Calculated properties

## CsGaCl4 (P21/m)
optB86b-vdW results
volume per atom: 30.7 Å³/atom
observed: CsGaCl4 (Pnma): volume 31.91 Å³/atom (diffraction)

## cubic AgCl6Rb2Sb
HSEsol results
volume per atom: 29.2 Å³/atom

## Ca3SbCl9 (Pm-3m)
r2SCAN+rVV10 results
volume per atom: 23.9 Å³/atom

## NaLi2PO4 (I-42m)
HSE06 results
volume per atom: 10.4 Å³/atom
observed: NaLi2PO4 (Pnma): volume 10.57 Å³/atom (diffraction)